{"formula": "ordered Mg0.5Zn0.5O", "sg": "P3m1", "case": "+1% biaxial strain in the (0001) plane", "xc": "DFT (LDA)", "remark": "doubtful", "orientationally averaged effective hole mass (harmonic average) [mₑ]": 0.736}
{"formula": "ordered Ta0.75Nb0.25C", "sg": "Pm-3m", "case": "+2.4% biaxial strain in the (001) plane", "xc": "SevenNet-l3i5 (machine-learned potential)", "lowest Γ-point phonon frequency excluding acoustic modes (imaginary reported as negative) [cm-1]": 46.44}
{"formula": "WReSe4", "sg": "P2_1/m", "xc": "optB88-vdW", "volume [A^3/atom]": 21.8}
{"formula": "ScPO4", "sg": "I-4", "xc": "DFT (LDA)", "lowest Γ-point phonon frequency excluding acoustic modes (imaginary reported as negative) [cm-1]": 31.62}
{"formula": "MoSn2", "sg": "P6222", "xc": "DFT-PBE", "volume [A^3/atom]": 19.9}
{"formula": "CdSn3Te4", "sg": "Pm-3m", "xc": "PET-OMat-S (machine-learned potential)", "K_0 [GPa]": 40}
{"formula": "Ta2O5", "sg": "Cmmm", "case": "+3% biaxial strain in the (001) plane", "experiment": "unstrained Ta2O5 (Amm2): band gap = 4.0 eV (powder, diffuse reflectance)", "xc": "AM05", "calculated direct band gap [eV]": 2.715}
{"formula": "Sr2PbO3", "sg": "Immm", "xc": "DFT-PBE", "volume [A^3/atom]": 18.2}
{"formula": "diamond cubic Sn", "experiment": "volume = 34.19 Å³/atom (diffraction)", "xc": "DFT-PBE", "volume [A^3/atom]": 36.9}
{"formula": "RuNiSi2", "sg": "P2_1", "xc": "DFT (LDA)", "K_0 [GPa]": 241}
{"formula": "fluorite-type CoSi2", "sg": "Fm-3m", "case": "+2% uniaxial strain along [111]", "experiment": "unstrained CoSi2 (Fm-3m): volume = 12.87 Å³/atom (diffraction)", "xc": "DFT (LDA)", "volume [A^3/atom]": 12.4}
{"formula": "MoAlB3", "sg": "Cm", "xc": "DFT-PBEsol", "volume [A^3/atom]": 10.1}
{"formula": "ordered Hf0.75Zr0.25N", "sg": "R-3m", "case": "+1% biaxial strain in the (10-10) plane", "xc": "DFT-PBE", "density of states N(E) averaged over approximately E_F ± 0.2 eV [states/eV per atom]": 0.300, "strain energy [meV atom⁻¹]": 3.446, "average in-plane normal stress (+ tensile, − compressive) [GPa]": 4.744}
{"formula": "rock-salt CdTe", "sg": "Fm-3m", "xc": "DFT-PBE", "density of states N(E) averaged over approximately E_F ± 0.2 eV [states/eV per atom]": 0.441, "avg. Fermi velocity v_F [10⁵ m/s]": 5.404, "E − E_ZB [meV atom⁻¹]": 179.9}
{"formula": "eskolaite (Cr2O3)", "case": "+0.75% uniaxial strain along [11-20]", "xc": "DFT-PBEsol", "remark": "doubtful", "orientationally averaged effective hole mass (harmonic average) [mₑ]": 2.497}
{"formula": "eta-Cu2In", "sg": "P6_3/mmc", "case": "at 5 GPa", "xc": "DFT (LDA)", "density of states N(E) averaged over approximately E_F ± 0.2 eV [states/eV per atom]": 0.187}
{"formula": "MoSSe", "case": "sheet, +2% uniaxial strain in its plane, at right angles to a shortest lattice vector", "xc": "PET-OMat-S (machine-learned potential)", "strain energy [meV atom⁻¹]": 3.650, "uniaxial membrane stress (negative in compression) [N/m]": 1.944}
{"formula": "Cd3Zn3C2Te2", "sg": "Cmm2", "case": "+2.4% biaxial strain in the (001) plane", "xc": "DFT-PBE", "remark": "doubtful", "density of states N(E) averaged over approximately E_F ± 0.2 eV [states/eV per atom]": 0.220}
{"formula": "InAl2P3", "sg": "P3m1", "case": "-2.4% biaxial strain in the (0001) plane", "xc": "DFT-PBEsol", "conduction-band effective mass [mₑ]": 0.33}
{"formula": "CdCo3O4", "sg": "Pm", "xc": "DFT-PBEsol", "remark": "not the ground state", "volume [A^3/atom]": 12.0}
{"formula": "MgSnAs2", "sg": "Ima2", "xc": "DFT-PBEsol", "calculated E_g [eV]": 0.00}
{"formula": "ordered TiCl1.5I1.5", "sg": "Amm2", "xc": "PBE+D3(BJ)", "maximum local spin moment [μ_B]": 0.138}
{"formula": "WZ InP", "experiment": "InP (F-43m): volume = 25.27 Å³/atom (diffraction)", "xc": "RPBE", "volume [A^3/atom]": 27.2}
{"formula": "ordered Ta0.5Nb0.5TiSi4", "sg": "Amm2", "xc": "DFT-r2SCAN", "density of states N(E) averaged over approximately E_F ± 0.4 eV [states/eV per atom]": 0.369}
{"formula": "Ge3Si5", "sg": "Cm", "case": "+1.5% uniaxial strain along [100]", "xc": "DFT-r2SCAN", "remark": "without LO-TO splitting", "top zone-centre optical mode [cm-1]": 494}
{"formula": "VSn2S6", "case": "sheet", "xc": "DFT-r2SCAN", "magnetization M [μB per atom]": 0.11}
{"formula": "FeCoNi6", "sg": "R-3m", "xc": "SevenNet-l3i5 (machine-learned potential)", "remark": "without LO-TO splitting", "top zone-centre optical mode [cm-1]": 265}
{"formula": "Mg2CdZn5O8", "sg": "R3m", "case": "-0.75% biaxial strain in the (0001) plane", "xc": "DFT-PBE", "volume [A^3/atom]": 12.7}
{"formula": "tetragonal ZrO2", "case": "+1% uniaxial strain along [100]", "experiment": "unstrained ZrO2 (tetragonal, P42/nmc): a = 3.64, c = 5.27 Å (high-temperature phase), density = 6.1 g/cm³ (high-temperature form)", "xc": "DFT-PBEsol", "unit-cell parameter c [Å]": 5.172, "density [g/cc]": 6.125, "mean distance to the closest neighbouring atom [Å]": 2.076, "minimum distance from O to its nearest neighbors [Å]": 2.071, "longest O bond length in the first coordination shell [Å]": 2.086, "average transverse strain [%]": -0.329}
{"formula": "NaW7", "sg": "P-4m2", "case": "-3% biaxial strain in the (110) plane", "xc": "DFT-PBE", "volume [A^3/atom]": 16.1}
{"formula": "TiHf2NbO8", "sg": "Cmmm", "xc": "DFT-PBEsol", "longest Hf bond length in the first coordination shell [Å]": 2.081}
{"formula": "Pb2CdSn2Te5", "sg": "P4mm", "xc": "DFT-PBEsol", "volume [A^3/atom]": 30.5}